Al<sub>7</sub>Pd<sub>5</sub> (I4mm)
functional: HSE
density of states within about 0.4 eV of the Fermi energy: 0.269 states/eV per atom

PtAu3 (C2/m), +2.4% biaxial strain in the (001) plane
functional: r²SCAN
V/N: 17.1 Å^3/atom

AlMo<sub>2</sub>Ti<sub>3</sub> (P4/mmm)
functional: r²SCAN
(ρλ)_c: 31.22 10⁻¹⁶ Ω m²

Cs<sub>2</sub>Mg<sub>2</sub>SbBi (P4mm)
functional: r2SCAN+rVV10
effective mass of electrons: 0.30 m_e

Zn2Cd2SSe2Te (Amm2)
functional: GGA-PBEsol
remark: without LO-TO splitting
highest optical phonon frequency at Γ: 254 cm-1

In<sub>4</sub>Cd<sub>3</sub>ZnMg<sub>4</sub> (P-43m)
functional: HSE12s
V/N: 24.8 Å^3/atom

HfPdSi (Pnma)
functional: MS1
remark: doubtful: it includes the strain energy of another functional's geometry
E<sub>form</sub>: -0.95 eV per atom

NaKS (P4/nmm)
functional: mBEEF
theoretical minimum direct band gap: 3.390 eV

Hf<sub>2</sub>SiAsTe<sub>2</sub> (P-4m2)
functional: r2SCAN+D3(BJ)
density of states within about 0.4 eV of the Fermi energy: 0.223 states/eV per atom

AlGa<sub>4</sub>In<sub>2</sub>P<sub>7</sub> (Imm2), +2% uniaxial strain along [100]
functional: r²SCAN
remark: without LO-TO splitting
highest optical phonon frequency at Γ: 444 cm-1

TiNbCr4 (F-43m)
functional: DFT-LDA
E<sub>form</sub>: -0.09 eV per atom

CdZn5Se6 (P3m1)
functional: HSE
theoretical minimum direct band gap: 1.989 eV
observed: CdZn5Se6 (alloy, F-43m): band gap = 2.43 eV (295 K, free-exciton photoluminescence)

Cd<sub>3</sub>Ir<sub>2</sub>Fe (P4/mmm)
functional: HISS
remark: not the ground state
min. optical phonon freq. at Γ (imag. as negative): 79.80 cm-1

ZnSrO<sub>2</sub> (R-3m)
functional: PET-OMAD-S (machine-learned potential)
remark: without LO-TO splitting
highest optical phonon frequency at Γ: 758 cm-1

NbAlMg<sub>2</sub>O<sub>6</sub> (I4/m)
functional: HSE
theoretical bandgap: 5.09 eV

Zr2Hf3Ir (R-3m)
functional: r²SCAN
volumetric mass density: 11.85 g/cm3
average nearest-neighbor distance: 2.800 angstrom
lattice parameter a: 5.966 angstrom
cell parameter along the c axis: 12.42 angstrom
Hf-site bond length averaged over the 6 nearest neighbours: 2.886 angstrom

Zn<sub>3</sub>BaSi (R3m)
functional: HSE
theoretical bandgap: 0.00 eV

Co<sub>2</sub>SbAsTe<sub>2</sub> (P2<sub>1</sub>)
functional: PET-MAD-S 1.6 (machine-learned potential)
bulk elastic modulus: 105 GPa

CdLiCsSe<sub>2</sub> (I-4m2)
functional: LAK
E<sub>form</sub>: -1.23 eV per atom

SnSi3 (Pmmn), -2.25% biaxial strain in the (010) plane
functional: r²SCAN
remark: without LO-TO splitting
highest optical phonon frequency at Γ: 508 cm-1

ZnBe<sub>3</sub>S<sub>2</sub>Se<sub>2</sub> (R3m)
functional: r²SCAN
lattice parameter a: 3.636 angstrom
cell parameter along the c axis: 35.89 angstrom
volumetric mass density: 3.812 g/cm3
average nearest-neighbor distance: 2.174 angstrom

Sr<sub>4</sub>S<sub>3</sub>O (C2/m)
functional: PET-MAD-S 1.6 (machine-learned potential)
shear modulus (VRH average): 27.38 GPa
Hill Young's modulus E<sub>H</sub>: 70.16 GPa
Poisson's ratio (Hill): 0.281
longitudinal sound velocity v<sub>l</sub> (polycrystalline): 4.825 km s⁻¹
S-wave velocity of the polycrystalline material: 2.663 km s⁻¹
θ<sub>D</sub> from the mean sound velocity: 302.7 K

AgLuOS (Cmme)
functional: r2SCAN+D3(BJ)
E<sub>form</sub>: -2.17 eV per atom

Pb5Ge2Si3 (R3m)
functional: r²SCAN
V/N: 28.8 Å^3/atom